Simulation summary

According to PET-OMAD-S (machine-learned potential), Nb2 Si2 Ta1 in P4/mbm has a bulk modulus B<sub>0</sub> of 183 GPa. According to GGA-PBEsol, hafnium germanate (HfGeO<sub>4</sub>) in P4/nbm has a bulk modulus B<sub>0</sub> of 246 GPa. In the lab, HfGeO4 (I41/a) shows a bulk modulus of 242 GPa (high-pressure angle-dispersive powder X-ray diffraction). At the r²SCAN level, Au3 C6 Li2 Na1 in R32 shows a bulk modulus B<sub>0</sub> of 44 GPa. At the GGA-PBEsol level, Ag1 In1 La1 Sr1 in F-43m shows a bulk modulus B<sub>0</sub> of 44 GPa. At the PET-OMat-S (machine-learned potential) level, VNbO4 in C2/m shows a bulk modulus B<sub>0</sub> of 155 GPa. According to SevenNet-0 (machine-learned potential), Al1 B1 In1 Sb3 in Cm has a bulk modulus B<sub>0</sub> of 50 GPa. At the GGA-PBEsol level, Co1 Mo1 Ru5 in P3m1 shows a bulk modulus B<sub>0</sub> of 315 GPa. According to PET-MAD-S 1.6 (machine-learned potential), Br4 Pb6 Se3 Te1 in P1 has a bulk modulus B<sub>0</sub> of 13 GPa. At the PET-OMAD-S (machine-learned potential) level, In1 Rh4 Se8 in F-43m shows a bulk modulus B<sub>0</sub> of 60 GPa. According to r²SCAN, Co3 Nb1 in R-3m has a bulk modulus B<sub>0</sub> of 260 GPa. According to GGA-PBEsol, As6 Ca4 Cu8 Ge1 Si1 in I-42m has a bulk modulus B<sub>0</sub> of 91 GPa. According to PET-MAD-S 1.6 (machine-learned potential), Ca2AuGe2 in C2/m has a bulk modulus B<sub>0</sub> of 56 GPa. According to GGA-PBEsol, Au5 Ta1 in C2/m has a bulk modulus B<sub>0</sub> of 178 GPa. According to PET-OMAD-S+D3(BJ) (machine-learned potential), Ga2Al3As2Sb3 in R3m has a bulk modulus B<sub>0</sub> of 59 GPa. At the GGA-PBEsol level, Fe9 Ge1 in C2/m shows a bulk modulus B<sub>0</sub> of 187 GPa. At the MACE-MPA-0 (machine-learned potential) level, BaMg2S3 in Immm shows a bulk modulus B<sub>0</sub> of 53 GPa.